Simulation summary

[r²SCAN+D3(BJ)] triclinic ordered Sr5N2Se0.5S1.5 [P1, No. 1]: calculated band gap = 1.12 eV
[HSE12s] epsilon-indium monoselenide, ε = +3.6% along [11-20], all other strain components zero: calculated band gap = 0.97 eV [experimental value: unstrained InSe (P-6m2): band gap 1.31 eV (4 K, near-band-edge photoluminescence peak)]
[r²SCAN-L] cubic ordered Rb0.5K0.5CuH2 [F-43m, No. 216]: calculated band gap = 2.34 eV
[HSEsol] YScNb2Si2 [Ima2]: calculated band gap = 0.00 eV
[HSE06] tetragonal NiRu2Mo [P4/mmm, No. 123], [100] axis strained uniaxially by +1.6%: calculated band gap = 0.00 eV
[r²SCAN] orthorhombic SO2 (sulfur dioxide) [Aea2, No. 41], ε = +1.6% along [100], all other strain components zero: calculated band gap = 3.18 eV
[LAK] Sc3Sb2Te [C2/m], C2/m order: calculated band gap = 0.00 eV
[vdW-DF2] monoclinic Ta3Hf2V3C8 [P2/m, No. 10]: calculated band gap = 0.00 eV
[HSE06] trigonal Ge3Si2C [P3m1, No. 156], shear strain of +3% between the [11-20] and [0001] directions: calculated band gap = 0.00 eV
[HSE06] orthorhombic Mg2PbSe2Te [Immm, No. 71], [001] axis strained uniaxially by +0.75%: calculated band gap = 1.04 eV
[TPSSh] trigonal Zn2CdSeTe2 [P3m1, No. 156], ε = +1.5% along [11-20], all other strain components zero: calculated band gap = 0.88 eV
[vdW-DF-cx] orthorhombic C4H10NO5Re [Pca21, No. 29], at a pressure of 1 GPa: calculated band gap = 3.78 eV
[r²SCAN] orthorhombic NiVNb2 [Ama2, No. 40], [010] axis strained uniaxially by -1.6%: calculated band gap = 0.00 eV
[HSE06] Ni3In [Pm-3m], +3% shear strain between [001] and [110]: calculated band gap = 0.00 eV [experimental value: unstrained Ni3In (P63/mmc): band gap 0 eV (a metal, no gap)]
[HSE06+D3(BJ)] monoclinic ordered Ti0.5Zr0.5SeTe [C2/m, No. 12]: calculated band gap = 0.00 eV
[r²SCAN] MoIrNi [P21/m], -1.5% biaxial strain in the (001) plane, other dimensions held: calculated band gap = 0.00 eV